Q: What does DFT-r2SCAN give for Mo3Si5C8 [#156]?
A: The a is 3.102 angstrom, the unit-cell edge length c is 21.73 angstrom, the mass density is 4.808 g/cc, the mean nearest-neighbor separation is 1.918 angstrom, the minimum first-shell distance around Si is 1.873 angstrom and the maximum first-shell Si–neighbour separation r_max is 1.953 angstrom.

Q: What does DFT-r2SCAN give for an isolated sheet of boron arsenide?
A: The ionization potential (IP) is 5.1 eV.

Q: What does DFT-PBE give for CoCu3Al8 [#5]?
A: The V/N is 15 Å³ per atom.

Q: What does DFT-PBEsol give for CaC2 [R-3m]?
A: The E_form is 0.1 eV/atom.
When CaC2 (C11, I4/mmm) is measured, the formation enthalpy is -59.8 kJ/mol, or -0.207 eV/atom (298 K).

Q: What does DFT-r2SCAN give for Sn2Si3GeP8 [#6]?
A: The E_form is 0.1 eV/atom.

Q: What does DFT-PBEsol give for GeSiO4 [#10]?
A: The energy relative to the Pmn21 ordering is -3.124 meV/atom.

Q: What does DFT-PBEsol give for La3Se4Br [#12] (remark: doubtful)?
A: The harmonic average of the effective mass of holes over crystal directions is 1.116 m₀.

Task: estimate the DFT-PBEsol result for Li2TaVO6 [#146].
Answer: a 5.047 angstrom, unit-cell edge length c 13.49 angstrom, mass density 5.719 g/cc and mean nearest-neighbor separation 1.858 angstrom

Q: What does PBE+U give for CsKMnO3 [#63]?
A: The E_form is -1.8 eV/atom.

Task: estimate the DFT-PBE result for Na3NbO8 [#121] (+2% biaxial strain in (001), no Poisson relaxation).
Answer: mean nearest-neighbor separation 1.781 angstrom, minimum first-shell distance around Na 2.437 angstrom and maximum first-shell Na–neighbour separation r_max 2.456 angstrom

Q: What does r2SCAN+D3(BJ) give for BiSbI [#8] (remark: doubtful: it includes the strain energy of another functional's geometry)?
A: The E_form is -0.2 eV/atom.

Task: estimate the SevenNet-l3i5 (machine-learned potential) result for Pb2TiSnO6 [#225] (remark: without LO-TO splitting).
Answer: highest optical phonon frequency at Γ 761 cm-1

Q: What does PET-OMat-S (machine-learned potential) give for Ti2SiGe [#47] (+3% biaxial strain in (001), no Poisson relaxation)?
A: The strain-induced change in total energy is 27.92 meV/atom and the mean in-plane normal stress in the tension-positive convention is 8.946 GPa.

Q: What does DFT-PBEsol give for germanium difluoride [#19]?
A: The CBM effective mass is 0.95 m₀.

Task: estimate the rigid-ion Morse (force field) result for ilmenite-type ZnSnO3 [R-3] (+2% biaxial strain in the (0001) plane).
Answer: lowest zone-center optical phonon frequency (negative if imaginary) 114.0 cm-1

Q: What does rSCAN give for ZrW2MoN4 [#156] (remark: doubtful: it includes the strain energy of another functional's geometry)?
A: The E_form is -0.7 eV/atom.

Task: estimate the PBE+D3(BJ) result for NbS2Cl2 [#12] (ε_[001] = -3.6%, uniaxial).
Answer: a 6.200 angstrom, lattice constant b 11.12 angstrom, unit-cell edge length c 6.361 angstrom, mass density 3.659 g/cc, mean nearest-neighbor separation 2.322 angstrom and minimum first-shell distance around Nb 2.484 angstrom
In experiments on NbS2Cl2 (C2/m), a = 6.278, b = 11.091, c = 6.693 Å (crystal structure determination, on the paper's own axes). In experiments on unstrained NbS2Cl2 (monoclinic, C2/m), the density is 3.45 g/cm³ (X-ray density).

Task: estimate the DFT-r2SCAN result for Ba2ZrTiO6 [#123] (ε_[001] = +2%, uniaxial) (remark: doubtful).
Answer: harmonic average of the effective mass of holes over crystal directions 1.332 m₀

Q: What does PBEsol0 give for CdZnNbVO7 [#1] (-2% (001) biaxial strain)?
A: The calculated lowest direct bandgap is 5.159 eV.

Task: estimate the DFT-r2SCAN result for Ta2Se5 [C2/m].
Answer: V/N 34 Å³ per atom

Task: estimate the DFT-PBEsol result for spinel zinc chromite (+2.4% (001) biaxial strain) (remark: not the ground state; without LO-TO splitting).
Answer: highest optical phonon frequency at Γ 639 cm-1
Experimentally, unstrained ZnCr2O4 (cubic normal spinel, Fd-3m) has a highest zone-centre phonon of 684 cm⁻¹ (powder, 300 K, Raman).

Task: estimate the DFT-r2SCAN result for GaAlNAs [#156] (-1% (0001) biaxial strain).
Answer: V/N 16 Å³ per atom

Task: estimate the DFT (LDA) result for rutile titanium dioxide [#136].
Answer: calculated band gap Eg 1.8 eV
As measured, TiO2 (P42/mnm) has a band gap of 3.0 eV (rutile, direct).

Q: What does MACE-MPA-0 (machine-learned potential) give for ZrTiMoSi6 [#3]?
A: The Voigt–Reuss–Hill shear modulus is 114.5 GPa, the aggregate Young's modulus Y (VRH) is 285.7 GPa, the VRH Poisson's ratio is 0.247, the polycrystalline P-wave velocity is 8.194 km s⁻¹, the vt (polycrystal) is 4.747 km s⁻¹ and the Debye temperature ΘD from the average sound velocity is 641.0 K.